formula, space group, system, functional, remark, result, measured
orthorhombic Li3Cu13, No. 38, (100) slab, r²SCAN, "on the first side of (100), O next to Cu and Li, H to Cu", barrier to splitting adsorbed H2O in r2SCAN 0.60 eV; energy of H2O's fragments side by side in r2SCAN -1.38 eV; transition-state energy for splitting H2O in r2SCAN -0.115 eV, -
perovskite neodymium manganite, -, (100) slab, r2SCAN+U, -, adsorption energy of H on an anion -0.80 eV, -
TiNbN2, P4/mmm, (110) surface, r²SCAN, "on (110), N next to Nb, H to N", energy of NH3's fragments side by side in r2SCAN -0.14 eV, -
Sr3Ga2O6, I4/mmm, "neutral Sr vacancy, Sr-rich", r²SCAN, -, formation energy 7.90 eV, -
tetragonal NiCdIn4, No. 140, "(114) slab, spin-unpolarized", r²SCAN, -, surface energy 0.60 J/m2, -
orthorhombic SrFe2O(PO4)2, No. 62, element: Fe, PBEsol+U+V, -, mean U by linear response 6.36 eV; mean V to the ligands by linear response 1.20 eV; d share of the valence-band top by PBEsol+U+V 6 %, -
Heusler Ru2FeSi, -, (211) slab, r²SCAN, -, surface energy 2.78 J/m2, -
rhombohedral Zr2Zn3Al, No. 166, -, GGA-PBEsol, the magnetic order is undecided, largest atomic moment 0.18 μB; magnetisation 0.07 T; size of the spin polarisation at Fermi level 27 %; lead of parallel spins over the best other order 4 meV per magnetic atom, -
rhombohedral W7Mo, No. 166, (01-15) slab, r²SCAN, -, surface energy 3.81 J/m2, -
Ca8Mn15NiSb16, Cm, -, r2SCAN+rVV10, -, bulk modulus 48 GPa, -
hexagonal TiPdAl, No. 194, -, r2SCAN+rVV10, -, elongation of the equilibrium shape 1; flatness of the equilibrium shape 1.25; mean surface energy of the equilibrium shape 1.958 J/m²; formation energy of a 5 nm particle -0.449 eV per atom; sphericity of the equilibrium shape 0.94, -
tetragonal Cd4ZnS5, No. 82, -, HSE, -, formation energy -0.81 eV/atom, -
Pt5Be3, P4/mmm, -, r²SCAN, -, density 16.88 g/cm³; energy above competing phases 0 meV/atom; cohesive energy 5.62 eV/atom; states at Fermi level 0.30 per eV per atom, -
Sr, Pm-3m, no spin, r2SCAN+rVV10, -, volume 57.1 Å³/atom, Sr (Fm-3m): volume 56.32 Å³/atom (diffraction)
orthorhombic ZrInSn, No. 63, (010) slab, r²SCAN, -, adsorption energy of F by r2SCAN -2.112 eV, -
In3GaP4, P-43m, -, r²SCAN, -, shear modulus 38 GPa; Young's modulus 98 GPa, -
Nb2C, Pnma, (011) surface, RPBE, -, adsorption energy of O by RPBE -2.434 eV, -
MnCo3Ga2, Cmmm, -, r²SCAN, -, computed band gap 0.00 eV, -
hexagonal BaBi2S4, No. 174, (10-10) slab, r2SCAN+rVV10, -, surface energy 0.65 J/m2, -
rhombohedral CuSb3, No. 166, -, r2SCAN+rVV10, -, formation energy 0.12 eV/atom, -
monoclinic Zr3AsTe3, No. 8, -, r2SCAN+rVV10, -, volume 26.2 Å³/atom, -
monoclinic vanadyl arsenate, No. 14, neutral oxygen vacancy, r²SCAN, -, change of the net moment by a vacancy 0.00 μB, -
orthorhombic Nb6Si5, No. 72, -, r²SCAN, -, formation energy -0.63 eV/atom, -
orthorhombic Zr4InGe7, No. 25, -, r²SCAN, -, volume 19.0 Å³/atom, -
cubic Gd3InO, No. 221, (110) slab, r2SCAN+rVV10, -, work function 2.84 eV, -
monoclinic Sn3GeO5, No. 4, boron-on-germanium substitution, "the study of a defect (r2SCAN, against HSE06's band edges, with one trapped carrier's self-interaction removed)", -, "defect's formation energy in mid-gap, under the growth that favours it 0.58 eV", -
triclinic Ti4GeSi7, No. 2, -, r2SCAN+rVV10, -, shear modulus 113 GPa; Young's modulus 265 GPa, -
ScMnPt6, P4/mmm, (001) surface, r²SCAN, -, surface energy 2.05 J/m2, -
orthorhombic Nd3Te2, No. 62, -, r²SCAN, -, formation energy -1.35 eV/atom, -
monoclinic AgZn2O(BO3), No. 14, -, HSEsol, -, volume 13.6 Å³/atom, -
Cs2Pb2Te3, I213, (321) surface, r2SCAN+rVV10, may be polar, surface energy 0.25 J/m2, -
monoclinic In7CrV8O32, No. 12, -, HSE, -, density 4.60 g/cm³; energy above competing phases 5 meV/atom, -